Calculated properties

Crystal, Space group, Case, Method, Average volume per atom [A^3/atom], experimental value
cubic Nb6PtAu, Pm-3, -, DFT-LDA, 17, -
orthorhombic InCl, Cmcm, +0.75% equibiaxial strain in (001), r2SCAN meta-GGA, 30, unstrained InCl (P213): volume = 29.56 Å³/atom (diffraction)